First-principles data

[DFT-PBE] monoclinic Al2NbScSb2 in Pm: DOS near EF (about ±0.4 eV) = 0.401 states/eV per atom
[DFT-PBE] Ni2GeSi in P21/m: DOS near EF (about ±0.2 eV) = 0.292 states/eV per atom
[PW91] 4H-Ag in P63/mmc: DOS near EF (about ±0.2 eV) = 0.264 states/eV per atom, mean Fermi speed = 13.97 10⁵ m/s
[DFT (r2SCAN)] CdBrCl in Pmm2 (remark: doubtful: it includes the strain energy of another functional's geometry): mixing energy relative to CdCl2 and CdBr2 in the P-4m2 structure = 1.880 meV per atom
[DFT (LDA)] TaNbWC3 in I4mm, (110) surface, 4.4 Å film: surface energy σ = 1.8 J/m2
[hybrid DFT (HSE06)] orthorhombic ruthenium(IV) sulfide in Pnnm: calculated Eg = 1.7 eV; vs observed: RuS2 (Pa-3): band gap = 1.3 eV (single crystal, optical)
[HSE06@PBE] tetragonal SrBaO2 in P4/mmm, (110) slab, 8.2 Å slab: calculated Eg = 3.2 eV
[AM05] rock salt sodium bromide, Se incorporated on the Br sublattice, on 1 of 16 sublattice sites: total spin magnetic moment of the cell = 1 μ_B, maximum local spin moment = 0.757 μ_B
[DFT (r2SCAN)] cubic BiCo4Zr4Sb3 in P-43m (remark: doubtful: it includes the strain energy of another functional's geometry): mixing energy relative to ZrCoBi and ZrCoSb in the F-43m structure = 2.622 meV per atom
[PBE+D3] SiGeS2Se2, freestanding sheet: DOS near EF (about ±0.4 eV) = 0.170 states/eV per atom
[DFT (LDA)] tetragonal aluminium antimonide in I-4m2, (100) slab, 10.9 Å slab: WF = 4.4 eV; vs observed: AlSb (zincblende, F-43m): work function = 4.86 eV
[DFT-PBEsol] tetragonal Sn2InAu2Sb in P-4m2, neutral Sn antisite on the Sb site, supercell size: 24 atoms: mean outward relaxation of the nearest neighbours around the defect = -0.033 Å, maximum host-atom displacement = 0.033 Å